AsLa₂Sn (Cmcm) | r2SCAN+rVV10 | E_form: -1.4 eV/atom
ordered Hf₀.₂Zr₀.₈N (R3̄m) | r²SCAN | E_form: -2.0 eV/atom
Ir₃Ru₅ (Pmm2) | r²SCAN | E_form: 0.0 eV/atom
Cs2Mo3O10 (C2/c) | r2SCAN+U | E_form: -2.1 eV/atom [measured: formation enthalpy = -3075 kJ/mol (monoclinic, powder, 298.15 K, solution calorimetry)]
Ni8Co3Ge(PO4)8 (P1) | r2SCAN+U | E_form: -2.0 eV/atom
GeMgRh₂ (Fm3̄m) | r2SCAN+rVV10 | E_form: -0.6 eV/atom
GeIn₂N₄Zn (Pc) | HSE06+D3 | E_form: -0.2 eV/atom
Co₄Mn (I4/m) | r²SCAN | E_form: 0.0 eV/atom
Mg7TcBe8Si16P32 (P1) | r²SCAN | E_form: -0.4 eV/atom
FeNb₈Rh₂₃ (P4/mmm) | r²SCAN | E_form: -0.6 eV/atom
AgBaGdTe₃ (Cmcm) | r2SCAN+rVV10 | E_form: -1.5 eV/atom
Al₇₂AuLa₂₃ (P6̄m2) | r²SCAN | E_form: -0.4 eV/atom
Ir₂PY (Pnma) | r²SCAN | E_form: -0.9 eV/atom
Zn4Te3Se (Pmm2) | HSE06+D3 | E_form: -0.6 eV/atom
K2ThF6 (P-62m) | r2SCAN+rVV10 | E_form: -3.9 eV/atom
CN₃Sn₄Zr₈ (P3̄m1) | r²SCAN | E_form: -1.1 eV/atom